Computed values

Task: estimate the HSE result for LiBiO2 in P4mm.
Answer: theoretical VBM–CBM gap 2.30 eV

Task: estimate the r2SCAN+rVV10 result for KNa4Cl5 in I4/mmm.
Answer: theoretical VBM–CBM gap 5.73 eV

Q: What does r²SCAN give for LiReO3 in Pnma?
A: The theoretical VBM–CBM gap is 0.00 eV.

Task: estimate the r2SCAN+rVV10 result for Au2O(SO4) in Cmme.
Answer: theoretical VBM–CBM gap 0.53 eV

Task: estimate the HSE06 with spin-orbit coupling result for Pb2Bi4Sb2Te11 in R3m.
Answer: theoretical VBM–CBM gap 0.13 eV

Task: estimate the HSE result for CaAc2GeO6 in R-3.
Answer: theoretical VBM–CBM gap 6.04 eV

Task: estimate the HSE result for Cs2AuP in Cmcm.
Answer: theoretical VBM–CBM gap 1.28 eV

Q: What does HSE give for Sr2BiTaO6 in R3?
A: The theoretical VBM–CBM gap is 4.13 eV.

Task: estimate the HSE result for Mg2PbP2 in P-3m1.
Answer: theoretical VBM–CBM gap 0.90 eV

Q: What does HSE give for LiNbN2 in Pnma?
A: The theoretical VBM–CBM gap is 1.92 eV.

Q: What does G0W0 with spin-orbit coupling give for SrBiO2Cl in P21/m?
A: The theoretical VBM–CBM gap is 5.16 eV.
In the lab, SrBiO2Cl (Cmcm) shows a band gap of 3.5 eV (powder).

Task: estimate the HSE result for RbLu2ScO5 in P3m1.
Answer: theoretical VBM–CBM gap 4.60 eV

Q: What does HSE give for TmBiO3 in R-3 (remark: 4f levels left out)?
A: The theoretical VBM–CBM gap is 4.29 eV.

Q: What does HSE give for MgTlBi in Pnma?
A: The theoretical VBM–CBM gap is 0.17 eV.

Task: estimate the HSE result for RbIn2Cl2F5 in I4/mmm.
Answer: theoretical VBM–CBM gap 3.21 eV

Q: What does HSE give for Al(CO3)(OH) in Cc?
A: The theoretical VBM–CBM gap is 7.30 eV.

Task: estimate the r²SCAN result for Ra2NiCoO6 in R-3m.
Answer: theoretical VBM–CBM gap 0.00 eV

Q: What does HSE give for NaCuO2 in C2/m?
A: The theoretical VBM–CBM gap is 2.52 eV.

Task: estimate the HSE result for Ag3PSe4 in I-4.
Answer: theoretical VBM–CBM gap 1.37 eV

Task: estimate the HSE result for LiFeSe2 in R3m.
Answer: theoretical VBM–CBM gap 1.53 eV

Q: What does DD-RSH-CAM with spin-orbit coupling give for MgB2Se4 in I-4?
A: The theoretical VBM–CBM gap is 3.69 eV.

Task: estimate the HSE result for AlTaO4 in P21/c.
Answer: theoretical VBM–CBM gap 4.01 eV

Task: estimate the DD-r2SCANH with spin-orbit coupling result for Sr2GeP4 in P-4c2.
Answer: theoretical VBM–CBM gap 0.45 eV

Q: What does r2SCAN+rVV10 give for PdSeIBr in P-1?
A: The theoretical VBM–CBM gap is 0.70 eV.

Q: What does HSE give for BaAc2Si2O8 in R-3m?
A: The theoretical VBM–CBM gap is 5.92 eV.

Task: estimate the r²SCAN result for Na2Ni3O6 in C2/m.
Answer: theoretical VBM–CBM gap 0.54 eV

Q: What does r²SCAN give for neptunium disilicide in I4_1/amd?
A: The theoretical VBM–CBM gap is 0.00 eV.

Task: estimate the HSE result for IrPTe in Pmn2_1.
Answer: theoretical VBM–CBM gap 0.98 eV

Q: What does GGA-PBE give for LiHSO4 in P21?
A: The theoretical VBM–CBM gap is 5.63 eV.

Q: What does r2SCAN+U give for MnRhO3 in C2?
A: The theoretical VBM–CBM gap is 0.28 eV.

Task: estimate the HSE result for YbZnF4 in I4_1/a.
Answer: theoretical VBM–CBM gap 0.54 eV

Q: What does HSE give for antiperovskite Ca3BiN?
A: The theoretical VBM–CBM gap is 1.05 eV.